At the DFT-HSE06 level, SmNiRuGe<sub>2</sub> (space group I-4m2) (under an applied pressure of 3 GPa) shows a density of states within about 0.2 eV of the Fermi energy of 0.384 states/eV per atom, a spin polarization near E<sub>F</sub> of 36.74 % and a highest spin moment of any atom of 5.785 μB.

According to DFT-r2SCAN, Zr5W2 (space group R-3m) (remark: doubtful: the cells may differ in a second way, such as a distortion that only some of them made, so their differences needn't come from the stated change) has a density of states within about 0.2 eV of the Fermi energy of 1.155 states/eV per atom, a G<sub>VRH</sub> of 40.15 GPa, a Hill-averaged Young's modulus of 107.9 GPa, an elastic stiffness c11 of 170.6 GPa, an elastic stiffness c12 of 85.15 GPa and an elastic stiffness c13 of 79.10 GPa.

According to DFT-PBEsol, Sr<sub>2</sub>MgPd<sub>4</sub>Sb<sub>3</sub> (space group P-4m2) (+1.2% (100) biaxial strain) has a density of states within about 0.2 eV of the Fermi energy of 0.419 states/eV per atom and a mean biaxial stress (tension positive) of 1.738 GPa.

According to optB88-vdW, ordered Hf<sub>0.5</sub>Ti<sub>1.5</sub>P (space group I4mm) has a density of states within about 0.2 eV of the Fermi energy of 0.587 states/eV per atom.

At the r2SCAN+D3(BJ) level, B3N2As (space group Fmm2) shows a density of states within about 0.2 eV of the Fermi energy of 0.103 states/eV per atom.

According to DFT-r2SCAN, L10 FeNi has a density of states within about 0.2 eV of the Fermi energy of 0.556 states/eV per atom, a ⟨v<sub>F</sub>⟩ of 5.450 10⁵ m/s, a spin polarization near E<sub>F</sub> of -53.53 % and a highest spin moment of any atom of 2.841 μB. In experiments on FeNi (alloy, Fm-3m), the ordered moment is 2.6 μB (for Fe, neutron diffuse scattering).

According to DFT-HSE06, GeSbTe3 (space group P21/m) (remark: doubtful) has a density of states within about 0.2 eV of the Fermi energy of 0.410 states/eV per atom.

At the r2SCAN+SOC level, Rh5Al3 (space group Cmmm) (-1% biaxial strain in the (010) plane) shows a density of states within about 0.2 eV of the Fermi energy of 0.537 states/eV per atom.

At the DFT-r2SCAN level, Co<sub>3</sub>Ir<sub>2</sub>Si<sub>5</sub> (space group C2/m) shows a density of states within about 0.2 eV of the Fermi energy of 0.465 states/eV per atom.

According to WC, Ti2NiAl3 (space group R-3m) (on the lattice of Hf2NiAl3) has a density of states within about 0.2 eV of the Fermi energy of 0.997 states/eV per atom, a spin polarization near E<sub>F</sub> of -7.06 % and a highest spin moment of any atom of 0.546 μB.

According to DFT-PBEsol, Cr<sub>4</sub>CoNiB<sub>4</sub> (space group Pmmm) (+2% (100) biaxial strain) has a density of states within about 0.2 eV of the Fermi energy of 0.688 states/eV per atom, an E<sub>strain</sub> of 9.548 meV/atom and a mean biaxial stress (tension positive) of 8.698 GPa.

According to HSEsol, BaRuPF (space group P4/nmm) (+2% axial strain in the [100] direction) has a density of states within about 0.2 eV of the Fermi energy of 0.130 states/eV per atom.

According to rVV10, tantalum disulphide (space group Fmm2) (at the lattice parameters of TaSe<sub>2</sub>) has a density of states within about 0.2 eV of the Fermi energy of 0.951 states/eV per atom and a ⟨v<sub>F</sub>⟩ of 2.044 10⁵ m/s.

According to WC, Co<sub>2</sub>Sn<sub>3</sub> (space group P6<sub>3</sub>/mmc) has a density of states within about 0.2 eV of the Fermi energy of 0.779 states/eV per atom.

At the DFT-HSE06 level, TiNiCu<sub>4</sub>Al<sub>2</sub> (space group Pmmm) (+2% (010) biaxial strain, out-of-plane dimension fixed) shows a density of states within about 0.2 eV of the Fermi energy of 0.416 states/eV per atom.

According to DFT-HSE06, Ti<sub>8</sub>Ni (space group I4/mmm) has a density of states within about 0.2 eV of the Fermi energy of 1.228 states/eV per atom.

According to DFT-PBEsol, HfPdAg (space group I4mm) (+1% [110] uniaxial strain, lateral dimensions fixed) has a density of states within about 0.2 eV of the Fermi energy of 0.375 states/eV per atom, a ⟨v<sub>F</sub>⟩ of 5.266 10⁵ m/s, an E<sub>strain</sub> of 1.479 meV/atom and a uniaxial normal stress (compression negative) of 2.836 GPa.

According to DFT-r2SCAN, V<sub>6</sub>Ni<sub>3</sub>Pt (space group Amm2) has a density of states within about 0.2 eV of the Fermi energy of 0.922 states/eV per atom.

According to r2SCAN-L, Co2Pt5Ni3 (space group C2/m) (+1.6% biaxial strain in the (001) plane, other dimensions held) has a density of states within about 0.2 eV of the Fermi energy of 1.066 states/eV per atom, a spin polarization near E<sub>F</sub> of -59.87 % and a highest spin moment of any atom of 1.999 μB.

At the DFT (LDA) level, TaCu (space group P4/mmm) shows a density of states within about 0.2 eV of the Fermi energy of 0.856 states/eV per atom and a ⟨v<sub>F</sub>⟩ of 4.925 10⁵ m/s.

According to DFT-PBEsol, In<sub>5</sub>NSb<sub>4</sub> (space group R3m) has a density of states within about 0.2 eV of the Fermi energy of 0.183 states/eV per atom.

According to DFT-PBEsol, W<sub>3</sub>Pt (space group Pm-3n) (+1% (001) biaxial strain) has a density of states within about 0.2 eV of the Fermi energy of 0.913 states/eV per atom, an E<sub>strain</sub> of 6.479 meV/atom and a mean biaxial stress (tension positive) of 6.607 GPa.

At the DFT-r2SCAN level, Hf<sub>2</sub>Rh<sub>4</sub>NiPd (space group Cmmm) shows a density of states within about 0.2 eV of the Fermi energy of 0.892 states/eV per atom.

According to DFT-r2SCAN, Al<sub>2</sub>Ni (space group I4<sub>1</sub>/amd) has a density of states within about 0.2 eV of the Fermi energy of 0.376 states/eV per atom.